Computed values

In the lab, Te (P3121) shows a bulk modulus of 23.3 GPa (298 K).
Q: What does LDA give for trigonal Te in No. 152?
A: The compression modulus is 45 GPa.

Measurements on Zn (P63/mmc) find a volume of 15.21 Å³/atom (diffraction).
Task: estimate the r2SCAN+D3(BJ) result for hexagonal close-packed Zn.
Answer: volume 14 Å³/atom

Task: estimate the SCAN result for SrFe2P4O14 in No. 2 (spin-polarized, FM).
Answer: largest single-site spin moment (m_max) 4.228 Bohr magnetons

Task: estimate the r²SCAN result for cubic BaFeO3 ((001) in-plane biaxial strain of -0.5%).
Answer: density of states N(E) averaged over approximately EF ± 0.2 eV 0.149 states/eV per atom, spin polarisation in the vicinity of the Fermi level 37.50 % and largest single-site spin moment (m_max) 3.382 Bohr magnetons

Q: What does PBE+D3(BJ) give for SbB3N4 in No. 25?
A: The crystal density is 3.333 g/cc, the mean distance to the closest neighbouring atom is 1.481 Å, the a-axis length is 2.638 Å, the cell parameter along the b axis is 6.461 Å, the lattice constant c is 6.144 Å and the mean distance between the antimony site and the 3 closest atoms is 2.233 Å.

Task: estimate the PBE+D3(BJ) result for ordered Hf0.6Zr0.4Se2 in No. 164.
Answer: formation energy -1.3 eV per atom

Task: estimate the LAK result for ordered KCl0.5Br0.5 in No. 8 (remark: doubtful: it includes the strain energy of another functional's geometry).
Answer: ΔE relative to the C2/m configuration -0.948 meV per atom

Task: estimate the PET-OMat-S (machine-learned potential) result for AgTaP2 in No. 166.
Answer: volume 17 Å³/atom